Computed values

With PET-OMat-S (machine-learned potential), we obtain for tetragonal Ag1 Al2 Co1 in P4/mmm a lowest optical phonon at the zone centre (negative if imaginary) of 81.39 cm⁻¹.

With rigid-ion Morse (force field), we obtain for rutile GeO2 in P42/mnm (-0.8% uniaxial strain along [100]) a lowest optical phonon at the zone centre (negative if imaginary) of 217.6 cm⁻¹.

With DFT (r2SCAN), we obtain for 3C-silicon carbide in F-43m ([001] axis strained by +2%, remaining dimensions unchanged) a lowest optical phonon at the zone centre (negative if imaginary) of 779.5 cm⁻¹.

Calculations on α-tantalum hemicarbide (under biaxial strain of -1% in the (0001) plane) with DFT (LDA) yield a lowest optical phonon at the zone centre (negative if imaginary) of 133.6 cm⁻¹.

Calculations on fluorite-type SrCl2 in Fm-3m with DFT (PBE) yield a lowest optical phonon at the zone centre (negative if imaginary) of 126.3 cm⁻¹ and a mean electronic relative permittivity of 2.880. When it is measured, the electronic permittivity is 2.86 (Lorentz-oscillator analysis of infrared reflectivity).

Calculations on trigonal Ga2 Sn2 Te5 in P-3m1 with rVV10 yield a lowest optical phonon at the zone centre (negative if imaginary) of -28.98 cm⁻¹.

With PET-MAD-S 1.6 (machine-learned potential), we obtain for trigonal Ga1 In2 P2 Sb1 in P3m1 a lowest optical phonon at the zone centre (negative if imaginary) of 37.46 cm⁻¹.

With SevenNet-l3i5 (machine-learned potential), we obtain for monoclinic S6 Si1 Zn4 in Cc a lowest optical phonon at the zone centre (negative if imaginary) of 51.61 cm⁻¹.

Calculations on trigonal Au2 Bi1 Ga1 O4 in P-3m1 with MACE-MPA-0 (machine-learned potential) yield a lowest optical phonon at the zone centre (negative if imaginary) of 33.92 cm⁻¹.

With PET-MAD-S 1.6 (machine-learned potential), we obtain for rhombohedral C1 S1 Sc2 in R3m (in the unit cell of Ga2CS) a lowest optical phonon at the zone centre (negative if imaginary) of -96.98 cm⁻¹.

Calculations on trigonal Ca2 H6 Pb1 in P-3m1 with SevenNet-0 (machine-learned potential) yield a lowest optical phonon at the zone centre (negative if imaginary) of 56.38 cm⁻¹.

Calculations on CuPt-ordered In0.5Ga0.5P in R3m (under biaxial strain of -3.6% in the (10-10) plane) with DFT (PBE) yield a lowest optical phonon at the zone centre (negative if imaginary) of 55.13 cm⁻¹.

Calculations on cubic Al1 Ge1 Sc3 in Pm-3m with DFT (PBE) yield a lowest optical phonon at the zone centre (negative if imaginary) of -34.43 cm⁻¹.

Calculations on rhombohedral copper scandium oxide in R-3m (in the unit cell of CuInO2) with DFT (PBE) yield a lowest optical phonon at the zone centre (negative if imaginary) of 124.3 cm⁻¹.

Calculations on rhombohedral Ag1 P2 V1 in R-3m with PET-OMat-S (machine-learned potential) yield a lowest optical phonon at the zone centre (negative if imaginary) of -55.17 cm⁻¹.

With PET-OMat-S (machine-learned potential), we obtain for L12 trinickel silicide (under biaxial strain of -1% in the (001) plane) a lowest optical phonon at the zone centre (negative if imaginary) of 190.6 cm⁻¹.

With PBE+D3(BJ), we obtain for gamma-copper(I) chloride (+1.5% biaxial (110) strain at constant perpendicular cell length) a lowest optical phonon at the zone centre (negative if imaginary) of 140.8 cm⁻¹.

With DFT (PBEsol), we obtain for trigonal Al1 Ga1 P1 Sb1 in P3m1 (sheared by +1.12% between the [1-100] and [0001] axes) a lowest optical phonon at the zone centre (negative if imaginary) of 47.81 cm⁻¹.

Calculations on orthorhombic lithium metasilicate in Cmc2_1 with DFT (PBEsol) yield a lowest optical phonon at the zone centre (negative if imaginary) of 202.4 cm⁻¹, a mean electronic relative permittivity of 2.722 and a long-wavelength refractive index (mean over directions) of 1.650. As measured, Li2SiO3 (Cmc21) has a refractive index of 1.584 (at 589 nm, least principal value).

Calculations on tetragonal Fe1 Mn1 Pd1 Pt1 in P4mm with MACE-MPA-0 (machine-learned potential) (remark: not the ground state) yield a lowest optical phonon at the zone centre (negative if imaginary) of 87.79 cm⁻¹.

With DFT (PBE), we obtain for hexagonal gallium phosphide in P6_3mc (in the unit cell of GaAs) a lowest optical phonon at the zone centre (negative if imaginary) of 83.22 cm⁻¹.

With DFT (LDA), we obtain for SnGeO4 in Cmmm a lowest optical phonon at the zone centre (negative if imaginary) of 114.9 cm⁻¹.

Calculations on cubic Al3 Co1 in Pm-3m (under uniaxial strain of +3% in the [111] direction) with DFT (r2SCAN) yield a lowest optical phonon at the zone centre (negative if imaginary) of 115.4 cm⁻¹.

Calculations on NbSiC2 in P3m1 with DFT (PBEsol) yield a lowest optical phonon at the zone centre (negative if imaginary) of 143.5 cm⁻¹.

Calculations on trigonal ordered Ta0.5Nb0.5N in P3m1 with PET-OMAD-S (machine-learned potential) yield a lowest optical phonon at the zone centre (negative if imaginary) of 64.25 cm⁻¹.

With DFT (LDA), we obtain for trigonal Cd3 S2 Te1 in P3m1 (-3% biaxial (0001) strain at constant perpendicular cell length) a lowest optical phonon at the zone centre (negative if imaginary) of 21.77 cm⁻¹.

With DFT (PBEsol), we obtain for cubic Cd3 Y1 in Fm-3m (at 1 GPa) a lowest optical phonon at the zone centre (negative if imaginary) of 102.5 cm⁻¹.

With MACE-MPA-0 (machine-learned potential), we obtain for Ga2AlAs3 in I-4m2 a lowest optical phonon at the zone centre (negative if imaginary) of 76.77 cm⁻¹.

With MACE-MPA-0 (machine-learned potential), we obtain for B5N2P2As in Cm a lowest optical phonon at the zone centre (negative if imaginary) of 155.8 cm⁻¹.

With PBE+D3(BJ), we obtain for ZrSiTe in P4/nmm (-0.5% biaxial strain in the (100) plane) a lowest optical phonon at the zone centre (negative if imaginary) of 92.41 cm⁻¹.

With DFT (PBEsol), we obtain for GaAlSb2 in P3m1 a lowest optical phonon at the zone centre (negative if imaginary) of 30.37 cm⁻¹.

With DFT (LDA), we obtain for GeBiInSe4 in I-4m2 a lowest optical phonon at the zone centre (negative if imaginary) of -97.12 cm⁻¹.